{"formula": "N2TiV", "sg": "R-3m", "xc": "GGA-PBE", "bulk elastic modulus [GPa]": 274}
{"formula": "fluorite-type Cl2Sr", "experiment": "bulk modulus 34.3 GPa (195 K, from ultrasonic pulse-echo elastic constants)", "xc": "r²SCAN", "bulk elastic modulus [GPa]": 38}
{"formula": "Al2Ga4Ti3Zn", "sg": "Cmmm", "xc": "r²SCAN", "bulk elastic modulus [GPa]": 117}
{"formula": "C2MoV", "sg": "P6_3/mmc", "xc": "GGA-PBE", "bulk elastic modulus [GPa]": 319}
{"formula": "B4Co4Lu", "sg": "P4_2/nmc", "case": "NM calculation", "xc": "r²SCAN", "bulk elastic modulus [GPa]": 251}
{"formula": "In2Nb2Pd3W13", "sg": "P4/mmm", "case": "NM calculation", "xc": "r²SCAN", "bulk elastic modulus [GPa]": 233}
{"formula": "AgBiTe2", "sg": "P3m1", "xc": "r2SCAN+rVV10", "bulk elastic modulus [GPa]": 29}
{"formula": "Tl2PbO2", "sg": "Pnma", "xc": "r2SCAN+rVV10", "bulk elastic modulus [GPa]": 24}